Simulation summary

Within r²SCAN, monoclinic Li3Ti4O9 (space group Pm) (NM calculation) is found to have a volume per atom of 10.4 Å³/atom.

orthorhombic BaPdP2 (space group Cmcm) was studied in r²SCAN, where its volume per atom equals 23.0 Å³/atom.

Within PBE, cubic LuIr3 (space group Pm-3m) is found to have a formation energy from the elements of -0.46 eV atom⁻¹.

ZnCrF5 (space group C2/c) was studied in r²SCAN, where its volume per atom equals 12.1 Å³/atom.

Within PBE, rock-salt BaS is found to have a volume per atom of 33.2 Å³/atom. Experimentally, it has a volume of 32.58 Å³/atom (diffraction).

Within r²SCAN+U, orthorhombic LiV2O4 (space group Imma) is found to have a formation energy from the elements of -2.49 eV atom⁻¹.

Within r²SCAN+rVV10, cubic Cs2CaSnBr6 (space group Fm-3m) is found to have a computed minimum direct energy gap of 3.42 eV.

Within r²SCAN, Li2BeF4 (space group P63) is found to have a volume per atom of 13.9 Å³/atom. In the lab, Li2BeF4 (R-3) shows a volume of 10.82 Å³/atom (diffraction).

Within r²SCAN, monoclinic K4Au5Bi (space group C2/m) is found to have a density ρ of 7.85 g/cm^3, a formation energy with respect to competing phases of 53 meV/atom, an atomization energy per atom of 2.64 eV atom⁻¹ and a total DOS at the Fermi energy of 0.24 per eV per atom.

Within r²SCAN, hexagonal YRuGe (space group P-62m) is found to have a magnetic moment per atom of 0.00 Bohr magnetons per atom.

Within r²SCAN+rVV10, AgVCl6 (space group Fddd) is found to have a formation energy from the elements of -1.11 eV atom⁻¹.

cubic CsYbCl3 (space group Pm-3m) was studied in r²SCAN+rVV10, where its volume per atom equals 30.8 Å³/atom.

Within r²SCAN, trigonal ZnMnSe2 (space group P3m1) is found to have a density ρ of 4.83 g/cm^3, a formation energy with respect to competing phases of 15 meV/atom and an atomization energy per atom of 3.32 eV atom⁻¹. Experiment gives Zn0.5Mn0.5Se (alloy, wurtzite, P63mc) a density of 4.7869 g/cm³ (X-ray density, X-ray diffraction).

monoclinic Mg2AlTaN4 (space group P2/m) was studied in HSE06, where its magnetic moment per atom equals 0.00 Bohr magnetons per atom.

monoclinic RbAu2Br7 (space group C2) was studied in r²SCAN+rVV10, where its volume per atom equals 33.0 Å³/atom.

tetragonal Ba2Pt3O4Cl2 (space group I4/mmm) was studied in PBE, where its formation energy from the elements equals -1.16 eV atom⁻¹.